Simulation summary

alpha-Ga, +2% uniaxial strain along [010] | DFT-PBE | density of states within about 0.2 eV of the Fermi energy 0.209 states/eV per atom | ⟨vF⟩ 7.951 10⁵ m/s
monoclinic indium sulfide (InS) (C2/m, monoclinic), +0.5% biaxial strain in the (001) plane | r2SCAN+rVV10 (remark: without LO-TO splitting) | top zone-centre optical mode 300 1/cm [experimental value: unstrained InS (Pnnm): highest zone-centre phonon 317.6 cm⁻¹ (single crystal, 300 K, Raman scattering)]
trigonal ordered ZnSe0.5Te0.5 (P3m1, trigonal), +0.75% biaxial strain in the (11-20) plane | revPBE | theoretical energy band gap 0.48 eV [experimental value: unstrained ZnSe0.5Te0.5 (alloy, F-43m): band gap 2.3 eV]
tetragonal ordered SnSr0.5Ca0.5Nb2O6 (I4/mmm, tetragonal) | DFT (LDA) | formation energy per atom -2.68 eV per atom
MgSiN2 (R3m), on the lattice of MgGeN2 | DFT (LDA) | isotropic shear modulus μ (Hill approximation) 75.31 GPa | Young's modulus (Voigt–Reuss–Hill average) 182.9 GPa | elastic constant C11 228.8 GPa | elastic constant C12 70.78 GPa | elastic constant C13 26.94 GPa [experimental value: unstrained MgSiN2 (Pna21): shear modulus 113 GPa (powder), Young's modulus 281 GPa (powder)]
rhombohedral strontium titanium oxide (SrTiO3) (R3m, rhombohedral), +1.5% biaxial strain in the (11-20) plane | DFT-PBE (remark: doubtful: the cells may differ in a second way, such as a distortion that only some of them made, so their differences needn't come from the stated change) | low-frequency dielectric constant 83.0 [experimental value: unstrained SrTiO3 (cubic, Pm-3m): static permittivity 310]
tetragonal yttrium indium nitride (YIn4N5) (I4/m, tetragonal) | DFT (LDA) | theoretical energy band gap 0.52 eV
Y4P2Te3 (P-43m) | PET-MAD-S 1.6 (machine-learned potential) | cell volume per atom 36.2 Å³/atom
cubic molybdenum oxide (MoO2) (Fm-3m, cubic) | SCAN (remark: doubtful: it includes the strain energy of another functional's geometry) | formation energy per atom -2.04 eV per atom [experimental value: MoO2 (monoclinic, P21/c): formation enthalpy -590 kJ/mol, or -2.04 eV/atom (298 K)]
cubic perovskite PbMoO3 (Pm-3m) | DFT-PBEsol | formation energy per atom -1.66 eV per atom
fluorite-type Al2Cu (Fm-3m) | r2SCAN+rVV10 | cell volume per atom 15.6 Å³/atom [experimental value: Al2Cu (I4/mcm): volume 14.96 Å³/atom (diffraction)]
monoclinic ordered W0.5Mo0.5SSe (Pm, monoclinic), +3% biaxial strain in the (001) plane | r2SCAN+D3(BJ) | theoretical energy band gap 0.37 eV [experimental value: W0.5Mo0.5SSe (alloy, P63/mmc): optical gap 1.74 eV (nanostructure, UV-Vis absorbance)]